Q: What does r²SCAN give for a neutral Pd-on-Rh antisite in Sc4Rh2PdZn (R-3m) (32-atom cell)?
A: The average nearest-neighbor outward relaxation at the defect site is 0.026 angstrom and the maximum change in position of a host atom is 0.032 angstrom.

Task: estimate the MS0 result for a (101)-cut slab of LaRu₂Sb₂ (thickness: approx. 8 Å, indexing: ordered cell, substitution: As for outermost Sb).
Answer: net magnetization 0.19 μ_B/atom

Task: estimate the r²SCAN+rVV10 result for V_Ni× (site 2 of 5) in LaScNi₁₀ (Pmmm) (cell size N_atoms = 24).
Answer: mean density of states in a window of roughly ±0.4 eV centred on E_F 0.905 states/eV per atom, spin polarization ratio near the Fermi energy -50.38 %, total spin magnetic moment of the cell 7.033 Bohr magnetons and largest atomic spin magnetic moment 0.595 Bohr magnetons

Task: estimate the r²SCAN+rVV10 result for a Ca₃RhSn₃(0 0 1) slab (C2/m) (14.2 Å thin film).
Answer: mean density of states in a window of roughly ±0.2 eV centred on E_F 0.512 states/eV per atom

Task: estimate the MACE-MPA-0 (machine-learned potential) result for Ta_Nb in orthorhombic perovskite KNbO₃ (substituted fraction x = 1/8).
Answer: energy of substitution -1.03 eV

Task: estimate the LDA result for Sb_Sn (site 1 of 3) in La₂Pd₃ZnSn₄ (C222) (substituted fraction x = 1/12) (remark: doubtful: it includes the strain energy of another functional's geometry).
Answer: energy of substitution 0.11 eV

Q: What does HISS give for V_O× in RuCoPbO₆ (P312) (cell size N_atoms = 27)?
A: The total spin magnetic moment of the cell is 7.002 Bohr magnetons and the largest atomic spin magnetic moment is 1.724 Bohr magnetons.

Q: What does optB88-vdW give for V_O× (site 3 of 3) in La₆CO₅ (C2/m) (cell size N_atoms = 36)?
A: The mean density of states in a window of roughly ±0.4 eV centred on E_F is 0.458 states/eV per atom.

Q: What does MGGAC give for Cu₂HgSiS₄ (I4̄2m)?
A: The average electron effective mass is 0.24 m0.

Q: What does N12 give for As_S in CsLiFeS₂ (Cmme) (substituted fraction x = 1/12) (remark: doubtful: the moment doesn't fit the electron count, so bands are partly filled on this k-mesh)?
A: The total spin magnetic moment of the cell is 22.77 Bohr magnetons and the largest atomic spin magnetic moment is 3.175 Bohr magnetons.

Measurements on bulk MgWO4 (wolframite, monoclinic, P2/c) find a band gap of 4.06 eV.
Task: estimate the HSE06+D3 result for a two-dimensional structure of MgWO₄ (C2/c) (1 monolayer).
Answer: calculated minimum direct band gap 5.777 eV

Task: estimate the r²SCAN+SOC result for a Sc₃Ru₃Ge₂Si(101̄0) slab (P6̄2m) (6.0 Å thin film).
Answer: electron work function 3.92 eV

Q: What does HSE06 give for a BaSrW₂O₈(1 0 0) slab (I4̄m2) (3.9 Å thin film)?
A: The calculated minimum direct band gap is 6.211 eV.

Task: estimate the HSE06 result for the (001) surface of NaCuZrTe3 (Pnma) (16.3 Å film).
Answer: E_vac − E_CBM 4.21 eV

Q: What does r²SCAN+D3(BJ) give for a two-dimensional structure of Mg₂Ga₂S₅ (P3̄m1) (1 monolayer)?
A: The cleavage energy E_cl is 0.28 J/m².

Q: What does HSE06 give for a ZrPdGe(0 1 0) slab (P2₁/m) (3.9 Å thin film) (remark: doubtful: this k-mesh is coarse for a metal)?
A: The E_vac − E_CBM is 4.27 eV.